crystal; symmetry; system; measured; functional; remark; E_f [eV/atom]
Pb2CdZnO4; I4mm; -; -; LDA; doubtful: it includes the strain energy of another functional's geometry; -1.06
Sn8AuAg; C222; -; -; PET-OMat-S (machine-learned potential); -; -0.03
Zn3HgS2Se2; P3m1; -; -; MACE-MPA-0 (machine-learned potential); -; -0.59
W2FeKO8; P-3m1; -; -; PBE+U; -; -2.08
GaBSb2; P3m1; -; -; PET-OMat-S (machine-learned potential); -; 0.30
Al2B4N5As; P3m1; -; -; LDA; doubtful: it includes the strain energy of another functional's geometry; -0.54
Fe8Zn3CoO16; P-4m2; -; -; PBE+U; -; -1.72
zinc-blende boron phosphide; F-43m; -; formation enthalpy = -115 kJ/mol (give or take 0.024, from β-rhombohedral boron and white phosphorus, at 298 K, by fluorine combustion calorimetry); PBE; doubtful: it includes the strain energy of another functional's geometry; -0.43
TaWTiC3; C2/m; -; -; PET-OMat-S (machine-learned potential); -; -0.51
Fe2NF; R-3m; -; -; PBEsol; doubtful; -0.59
CaSrPCl; P4/mmm; -; -; PBEsol; -; -1.61
ZnSnO2; P4mm; -; -; PBE+D3(BJ); -; -1.13
ZrSi5C6; P3m1; -; -; PBE; -; -0.14
ReTaSe4; P2/m; -; -; rev-vdW-DF2; -; -0.45
Zr3Al3C5; P63/mmc; -; -; PET-OMat-S (machine-learned potential); -; -0.61
ZrSi3Ge4; Amm2; -; -; PBE; -; 0.23
In6AgAu; R-3m; -; -; PET-OMat-S (machine-learned potential); -; 0.00
Cd5S3Se2; R3m; -; -; PBE; -; -0.62
Ni8SiGe7; Pm; -; -; LDA; doubtful: it includes the strain energy of another functional's geometry; -0.32
MgSnO2; P3m1; -; -; PBE; -; -1.71
AlIn3O6; R-3; R3-ordered, unlike-pair fraction 12%; -; LDA; doubtful: it includes the strain energy of another functional's geometry; -2.13
AlAuS3; Cc; -; -; PBEsol; -; -0.44
Ca4AsBiO; I4mm; -; -; WC; doubtful: it includes the strain energy of another functional's geometry; -1.66
ZnHgNCl; P3m1; -; -; PBE+D3(BJ); -; 0.13